DFT results

| Crystal | Symmetry | System | Functional | Remark | Valence band maximum below the vacuum level [eV] | measured |
|---|---|---|---|---|---|---|
| Ge2SSe | Pmc21 | sheet, 2 layers | SCAN | doubtful | 4.92 | Ge2SSe (alloy, Pnma): ionisation energy 5.6 eV (XPS) |
| rhombohedral AcFBrI | R3m, #160 | nanosheet, 3-layer | rVV10 | doubtful | 6.54 | - |
| Zr2TiS3Se3 | Cm | sheet, 2 layers | r2SCAN+D3(BJ) | - | 5.99 | - |
| HBiSe2O6 | Cmc21 | sheet, 3 layers | rVV10 | doubtful | 4.94 | - |